Ba2Zn4Si3Ge (Amm2) | r2SCAN meta-GGA | volume 20.7 Å³ per atom
Ir4In3Pb3 (P2/m), 1 + 1 superlattice | PET-OMAD-S (machine-learned potential) | volume 20.4 Å³ per atom
orthorhombic Ir<sub>3</sub>Ni<sub>3</sub>Zr<sub>2</sub> (Pmmm) | MACE-MPA-0 (machine-learned potential) | volume 14.7 Å³ per atom
rhombohedral B<sub>2</sub>W (R-3m) | DFT (PBEsol) | volume 9.1 Å³ per atom [expt.: B2W (P6/mmm): volume 8.03 Å³/atom (diffraction)]
Sc3C (R-3m) | DFT (PBEsol) | volume 19.1 Å³ per atom
ZnCN2 (R-3m) | r2SCAN meta-GGA | volume 10.6 Å³ per atom [expt.: ZnCN2 (I-42d): volume 13.16 Å³/atom (293 K, diffraction)]
monoclinic Ge<sub>2</sub>HfO<sub>6</sub>Zr (Pc), superlattice period 2 + 2 | DFT (PBEsol) | volume 14.0 Å³ per atom
tetragonal Fe<sub>6</sub>GeSi (P-4m2), superlattice period 2 + 2 | DFT (PBEsol) | volume 11.3 Å³ per atom
tetragonal CoNiPd<sub>2</sub>Pt<sub>2</sub> (P4mm), superlattice period 1 + 1 | EAM (force field) | volume 13.5 Å³ per atom
cubic TaTi (Pm-3m), superlattice period 1 + 1 | PET-MAD-S 1.6 (machine-learned potential) | volume 17.5 Å³ per atom
trigonal Co<sub>2</sub>P<sub>2</sub>Ti (P-3m1) | r2SCAN meta-GGA | volume 12.8 Å³ per atom
tetragonal Co<sub>2</sub>FeRuSc<sub>8</sub> (P422), superlattice period 1 + 1 | HISS | volume 18.9 Å³ per atom
rhombohedral Hf<sub>2</sub>IrNi<sub>2</sub>Sc<sub>2</sub>Zn (R3m), superlattice period 4 + 4 | MACE-MPA-0 (machine-learned potential) | volume 17.1 Å³ per atom
orthorhombic AgIn<sub>4</sub>LiSn<sub>2</sub>Sr<sub>2</sub> (Aem2), superlattice period 2 + 2 | HSE06 hybrid DFT | volume 27.1 Å³ per atom
tetragonal GeNSr (P4/nmm) | DFT (PBEsol) | volume 18.1 Å³ per atom
tetragonal AgCuMg<sub>4</sub>Ru<sub>2</sub> (P4/mmm), superlattice period 3 + 3 | PET-OMAD-S (machine-learned potential) | volume 15.2 Å³ per atom
rutile (O<sub>2</sub>Ti) | DFT (PBEsol) | volume 10.3 Å³ per atom [expt.: volume 10.38 Å³/atom (diffraction)]
tetragonal CoFe<sub>2</sub>Ni<sub>4</sub>Pd (P4/mmm), superlattice period 1 + 1 | EAM (force field) | volume 11.7 Å³ per atom
TiNbIr2SiGe (P-6m2), 2 + 2 superlattice | DFT-LDA | volume 14.5 Å³ per atom
hexagonal SSeTi<sub>2</sub> (P-6m2), superlattice period 1 + 1 | N12 | volume 15.0 Å³ per atom
cubic Ba<sub>2</sub>NbO<sub>6</sub>Ru (Fm-3m) | SevenNet-l3i5 (machine-learned potential) | volume 13.9 Å³ per atom
orthorhombic Co<sub>3</sub>PdPt (Imm2) | EAM (force field) | volume 12.7 Å³ per atom
rhombohedral P<sub>2</sub>Po<sub>3</sub> (R-3m) | r2SCAN+D3(BJ) | volume 27.4 Å³ per atom
hexagonal Cu<sub>3</sub>MoNi<sub>3</sub>Ta (P-6m2), superlattice period 1 + 1 | r2SCAN meta-GGA | volume 12.4 Å³ per atom